crystal; symmetry; case; theory; result; expt.
Cu₅Te₂F; P1; -; r2SCAN+rVV10; total magnetic moment per atom 0.0 Bohr magnetons per atom; -
Pt₂Cr₃Te₄; P3m1; -; r²SCAN; atomic volume 25 Å³/atom; -
Ag₂Te (silver telluride); P4/nmm; no spin; r2SCAN+rVV10; atomic volume 22 Å³/atom; Ag2Te (P21/c): volume 22.56 Å³/atom (297 K, diffraction)
MgCoAlGeO6; R-3; -; r²SCAN; "crystallographic density Dx 5.14 g/cm³; signed distance to the hull of all other phases (positive above) 76 meV atom⁻¹"; -